r²SCAN+rVV10 run on C10H8Br2F2N2Pd (#2), P = 0.5 GPa finished: calculated smallest direct gap = 2.560 eV
rev-vdW-DF2 run on manganese disulphide (MnS2) (#164), (0001) in-plane biaxial strain of +3.6% finished: strain normal to the (0001) plane = -2.800 %
WC run on ordered Ge0.625Si0.375 (#115) finished: volume = 22 Å³ per atom
HSE run on Li2PbSnS2Se2 (#5) finished: calculated band gap = 2.6 eV
GGA-PBEsol run on Ti3Ni3PtP4 (#8) finished: electron effective mass = 1.94 electron masses
HSE run on anhydrous magnesium chloride (MgCl2), sheet, biaxial strain ε_∥ = -0.5% finished: lowest optical phonon at the zone centre (negative if imaginary) = 156.3 cm⁻¹
HSE06+D3 run on Bi7PS12 (Pm) finished: mean distance from the Bi site to its first shell of neighbours = 2.741 Å
rVV10 run on AgH4C2N3S2 (P21/c) finished: formation energy = -0.1 eV per atom
GGA-PBEsol run on Fe3Pb (P4mm) (remark: not the ground state; doubtful: it relaxed to a cell whose proportions differ from the given one's by over 8%) finished: density of states within about 0.4 eV of the Fermi level = 1.127 states/eV per atom, largest spin moment on one atom = 2.436 μB
GGA-PBEsol run on Pt2TeSe6 (#162) (remark: doubtful: differences from other cells or methods may come from unequal k-meshes, smearings or other settings) finished: elastic constant C44 = 34.76 GPa
HSE03 run on LaRuPtSi2 (#129) finished: density of states within about 0.2 eV of the Fermi level = 0.345 states/eV per atom
SG4 run on ordered Ca3Sn0.5Si0.5O (#123) finished: lowest optical phonon at the zone centre (negative if imaginary) = 56.25 cm⁻¹
r²SCAN run on carbon diselenide (CSe2) (#136), P41212 starting geometry (remark: doubtful: it includes the strain energy of another functional's geometry) finished: formation energy = 0.6 eV per atom
r²SCAN run on ordered Ga0.75Al0.125In0.125As0.875Sb0.125 (#8) finished: lattice constant a = 13.42 Å, lattice constant b = 8.157 Å, lattice constant c = 7.059 Å, density = 5.185 g/cm³, mean distance to the nearest neighbour = 2.478 Å, β of the conventional cell = 90.02 °
RPA@r²SCAN run on MgNbCu4 (F-43m) finished: formation energy = 0.1 eV per atom
HSE run on LiCd2GaSe3S (P1) finished: density = 4.670 g/cm³, mean distance to the nearest neighbour = 2.433 Å, lattice constant a = 7.124 Å, lattice constant b = 7.132 Å, lattice constant c = 8.408 Å
revTPSS run on ordered In0.75Ga0.25As0.5Sb0.5 (#38) (remark: doubtful: it includes the strain energy of another functional's geometry) finished: formation energy = -0.1 eV per atom
DFT-LDA run on Mn2CoSn (#216), P = 20 GPa finished: magnetic moment = 0.8 μB per atom; vs experimental value: Mn2CoSn (F-43m) at ambient pressure: saturation moment per atom 0.745 μB (polycrystal, 5 K, SQUID)
r²SCAN run on Li7Nb12N24 (#2) finished: elastic Debye temperature = 434.4 K
r²SCAN run on Ba3Au2Zn2P4 (#164), P = 8 GPa finished: density of states within about 0.4 eV of the Fermi level = 0.151 states/eV per atom
r²SCAN+D3(BJ) run on In2Al2Ga2Te5Se (#8), +1.5% [010] uniaxial strain finished: calculated smallest direct gap = 1.193 eV
r²SCAN+rVV10 run on trifluorosilane (SiHF3) (#173), P = 8 GPa (remark: doubtful) finished: electron effective mass = 2.59 electron masses
HSE run on Ag2HgSiOTe3 (#8) finished: density = 6.077 g/cm³, mean distance to the nearest neighbour = 2.292 Å, lattice constant a = 9.394 Å, lattice constant b = 8.570 Å, lattice constant c = 7.159 Å, β of the conventional cell = 126.9 °
DFT-LDA run on In3Al2N4Sb (#160), P = 3 GPa finished: volume = 16 Å³ per atom